Calculated properties

crystal & space group & system & method & remark & result & lab value \\
\hline
LiCaBO3 & P-6c2 & - & r²SCAN & - & net magnetization 0.00 Bohr magnetons per atom & - \\
PdCsI3 & Pm-3m & - & r²SCAN+rVV10 & - & mean atomic volume 35.2 Å^3/atom & - \\
AlVB3 & Cmcm & - & r²SCAN & - & net magnetization 0.00 Bohr magnetons per atom & - \\
MnReB4 & P-6m2 & - & GGA-PBE & - & crystal density 9.27 g cm⁻³; decomposition energy ΔEd (compound minus competing phases) 18 meV per atom; atomisation energy per atom 6.51 eV per atom; DOS(EF) 0.29 per eV per atom & - \\
Cu2(CO3)Br2 & C2 & - & r²SCAN+rVV10 & - & crystal density 4.63 g cm⁻³; decomposition energy ΔEd (compound minus competing phases) 77 meV per atom; atomisation energy per atom 4.27 eV per atom & - \\
Ga8NiSc2 & P4/mmm & - & r²SCAN & - & computed energy gap 0.00 eV & - \\
Cu2BiBS4 & I-42m & - & r²SCAN & - & mean atomic volume 18.1 Å^3/atom & - \\
BiBaCs & Pnma & - & GGA-PBE & - & formation energy -0.73 eV per atom & - \\
CoF3 & C2/c & transition: Néel & PBE+U fit to orders, Monte Carlo & - & Néel temperature TN from a fit to the energies of magnetic orderings 484 K & CoF3 (R-3c): Néel temperature = 460 K \\
RhEuAs & P63/mmc & - & r²SCAN & - & formation energy -1.02 eV per atom & - \\
Mo2VS4 & C2/m & - & r²SCAN & - & mean atomic volume 16.5 Å^3/atom & volume = 16.03 Å³/atom (diffraction) \\
NaMnO2 & Pmmn & element: Na & r²SCAN & - & average sodium binding energy Eb 2.80 eV per atom; average voltage for complete sodium deintercalation 2.80 V; volume expansion on Na insertion, relative to the empty host 35.1 %; decomposition energy after full sodium extraction (negative if stable) 175 meV per atom; average deinsertion voltage Vav (100% of Na removed) 2.80 V & - \\
Si2P2Se & Cmc21 & - & r²SCAN & - & formation energy -0.24 eV per atom & - \\
NaMnPO4·H2O & Pmn21 & - & r²SCAN+U+rVV10 & - & maximum atomic magnetic moment μ_max 4.19 μB; magnetic polarization J 0.00 T; energy advantage of parallel spin alignment over the best alternative arrangement -8 meV per magnetic atom & - \\
C2NS2Br3 & P-1 & - & r²SCAN+D4 & - & net magnetization 0.00 Bohr magnetons per atom & - \\
Zr2U & P-6m2 & - & r²SCAN & - & formation energy 0.15 eV per atom & - \\
Nd3Cu3Bi4 & I-43d & - & GGA-PBE & 4f moments left out & net magnetization 0.00 Bohr magnetons per atom & - \\
NbTa2Br2Cl5 & C2/m & - & HSE & - & computed Eg^dir 1.50 eV & - \\
Mn2Cs7F11 & I4/mmm & - & r²SCAN+U & - & crystal density 4.72 g cm⁻³; decomposition energy ΔEd (compound minus competing phases) 11 meV per atom & - \\
Co2CaO4 & P21/m & - & r²SCAN+rVV10 & - & mean atomic volume 10.6 Å^3/atom & - \\
U2Ba2Cs2O9 & P-3m1 & - & r²SCAN & - & formation energy -3.08 eV per atom & - \\
GaMnLiAs2 & P-4m2 & - & r²SCAN & - & crystal density 4.63 g cm⁻³; atomisation energy per atom 3.20 eV per atom & - \\
Ba3Fe2O9H4 & P1 & - & r²SCAN+rVV10 & - & formation energy -1.99 eV per atom & - \\
RuMnLaO6 & P312 & - & r²SCAN+U & - & crystal density 5.61 g cm⁻³; decomposition energy ΔEd (compound minus competing phases) -45 meV per atom & - \\
Co2BaO4 & Ima2 & - & r²SCAN+U & - & net magnetization 0.00 Bohr magnetons per atom & - \\
Ni3CoMg2 & P63/mmc & - & r²SCAN & - & computed energy gap 0.00 eV & - \\
Cu2BaS2 & P-3m1 & - & r²SCAN+rVV10 & - & computed energy gap 1.08 eV & Cu2BaS2 (phase not stated): band gap = 2.3 eV \\
Ir17Mo2U & R-3m & - & r²SCAN & - & crystal density 20.85 g cm⁻³; decomposition energy ΔEd (compound minus competing phases) 66 meV per atom; atomisation energy per atom 7.10 eV per atom; DOS(EF) 0.82 per eV per atom & - \\
ScHCl2 & P63/mmc & - & G0W0 with the Bethe-Salpeter equation (from r²SCAN) & - & computed Eg^opt (G0W0+BSE) 4.44 eV; lowest zero-momentum exciton energy EX (G0W0/BSE) 4.46 eV; computed binding energy of the exciton associated with the optical gap 0.63 eV & - \\
PtIrF8 & P2 & - & r²SCAN & - & maximum atomic magnetic moment μ_max 0.44 μB; magnetic polarization J 0.09 T; energy advantage of parallel spin alignment over the best alternative arrangement 0.0 meV per magnetic atom & - \\
NiHgCs2Cl6 & Fm-3m & - & r²SCAN+rVV10 & - & maximum atomic magnetic moment μ_max 1.54 μB; magnetic polarization J 0.00 T; energy advantage of parallel spin alignment over the best alternative arrangement -62 meV per magnetic atom & - \\
Be5Ni2Co & P4/mmm & - & GGA-PBE & - & net magnetization 0.00 Bohr magnetons per atom & - \\